DFT results

WC run on (100) Ag5Cu3 surface (space group I4mm, #107), 5.9 Å thick layer (remark: doubtful) finished: average DOS within approximately ±0.2 eV of the Fermi level = 0.341 states/eV per atom
PBEsol+DMFT run on NiTi (space group I4/mmm, #139) finished: highest long-lived on-site d-electron moment in the paramagnetic (PM) phase = 0.707 Bohr magnetons, largest instantaneous d-shell magnetic moment = 1.744 Bohr magnetons, quasiparticle mass renormalisation = 1.399
DFT (r2SCAN) run on Ag5Al4 (space group I4/mmm), neutral Al vacancy, 27-atom cell finished: average DOS within approximately ±0.4 eV of the Fermi level = 0.298 states/eV per atom
DFT (r2SCAN) run on (10-10) Bi2AsTe surface (space group R-3m, #166), 3.9 Å thick layer finished: calculated E_gap = 0.0 eV
DFT (PBEsol) run on Sc2Pd2Pb (space group P4/mbm) finished: E_form = -0.8 eV per atom
DFT (PBEsol) run on NbPt6Sn (space group P4/mmm, #123), V_Sn^{×} defect, 32-atom host supercell, chemical potentials taken from the elemental phases finished: E_form = 1.0 eV
r²SCAN+rVV10 run on Hf8Co4Sn3Sb (space group Cm, #8) finished: average DOS within approximately ±0.4 eV of the Fermi level = 0.672 states/eV per atom, mixing enthalpy with respect to P21/m Hf2CoSn and P21/m Hf2CoSb = 0.666 meV atom⁻¹
DFT (PBEsol) run on (001) ScCo4Sn2Ge4 surface (space group I-42m, #121), 8.3 Å thick layer finished: average DOS within approximately ±0.2 eV of the Fermi level = 0.609 states/eV per atom
r²SCAN+D3(BJ) run on Sb2AsS2 (space group C2/m, #12) finished: average DOS within approximately ±0.4 eV of the Fermi level = 0.015 states/eV per atom
DFT (r2SCAN) run on (010) Sc2NiAs surface (space group Amm2, #38), 7.3 Å thick layer finished: γ_surf = 1.7 J m⁻²
DFT (r2SCAN) run on Ga2NAs (space group Pm, #6) finished: average DOS within approximately ±0.4 eV of the Fermi level = 0.079 states/eV per atom
DFT (PBEsol) run on Ta4W3Ru (space group Pmmm, #47), V_W^{×} defect (site 2 of 2), 32-atom supercell finished: average DOS within approximately ±0.4 eV of the Fermi level = 0.602 states/eV per atom
vdW-DF run on Cu3Mo2O9 (space group P-1) (remark: doubtful: the moment doesn't fit the electron count, so bands are partly filled on this k-mesh) finished: maximum site-projected spin moment = 0.295 Bohr magnetons [measured: Cu3Mo2O9 (monoclinic P2_1/m, P21/m): ordered moment 0.74 μB (for Cu, 1.6 K, neutron powder diffraction)]
hybrid DFT (HSE06) run on (100) CeAu4Zn2 surface (space group I4/mmm, #139), 3.5 Å thick layer finished: magnetic moment per atom = 0.2 μB per atom
r²SCAN+SOC run on RuPt5 (space group P4/mmm, #123) finished: E_form = 0.0 eV per atom
DFT (PBEsol) run on Mg3Ir2ZnSi2 (space group Cm) finished: average volume per atom = 16 Å3/atom
hybrid DFT (HSE06) run on Pb8Sn2S8TeSe (space group Amm2, #38) finished: density = 6.986 g/cm³, mean nearest-neighbour (NN) spacing = 2.816 angstrom, a-axis lattice constant = 6.000 angstrom, lattice parameter b = 6.001 angstrom, c lattice constant = 31.14 angstrom, average distance between Se and its 6 nearest neighbours = 3.127 angstrom
PET-MAD-S 1.6 (machine-learned potential) run on TiV2 (space group I4/mmm) finished: elastic stiffness constant C11 = 152.6 GPa, elastic stiffness constant C12 = 77.96 GPa, elastic stiffness constant C13 = 81.28 GPa, elastic stiffness constant C33 = 186.2 GPa, elastic stiffness constant C44 = -11.10 GPa
MS-PBEl run on Ti3VS8 (space group Immm, #71) finished: average DOS within approximately ±0.4 eV of the Fermi level = 0.310 states/eV per atom, spin polarisation of the electronic states near the Fermi level = 72.56 %, maximum site-projected spin moment = 1.320 Bohr magnetons
DFT (r2SCAN) run on CrPd5Te (space group P4/mmm, #123), Pd_Te^{×} defect, 28-atom supercell (remark: not the ground state) finished: average nearest-neighbor outward relaxation at the defect site = 0.012 angstrom, largest host-atom relaxation distance = 0.025 angstrom
DFT (r2SCAN) run on Ba4Ca4ZnCd3 (space group Cm, #8) finished: mixing enthalpy with respect to Cmcm BaCaZn and Cmcm BaCaCd = 3.845 meV atom⁻¹
DFT (PBEsol) run on Au2Cu2Sn3Bi (space group P3m1, #156) finished: bulk modulus B_0 = 89 GPa
DFT (LDA) run on CaMgBi (space group I4/mmm) (remark: doubtful: it includes the strain energy of another functional's geometry) finished: E_form = -0.7 eV per atom
r²SCAN+D4 run on GaAl3N3Sb, neutral Sb vacancy in a sheet, 32-atom cell (remark: doubtful) finished: WF = 4.4 eV